First-principles data

## delafossite copper aluminum oxide in R-3m
GGA-PBEsol results
remark: without LO-TO splitting
highest Γ-point phonon frequency: 754 cm-1
measured: highest zone-centre phonon 773 cm⁻¹ (delafossite 3R, powder, 300 K, Raman spectroscopy)

## monoclinic Zn3CdSe4 in Cm
GGA-PBEsol results
Debye temperature from elastic constants: 240.1 K

## L12 Ga3Sc in Pm-3m
PET-OMAD-S (machine-learned potential) results
shear modulus (VRH average): 38.99 GPa
Young's modulus E in the Hill approximation: 100.2 GPa
elastic modulus C11: 134.2 GPa
elastic modulus C12: 49.59 GPa
elastic modulus C44: 36.92 GPa
Poisson's ratio (Voigt–Reuss–Hill average): 0.285

## trigonal AlCuAg in P3m1
GGA-PBE results
atomic volume: 15 Å³ per atom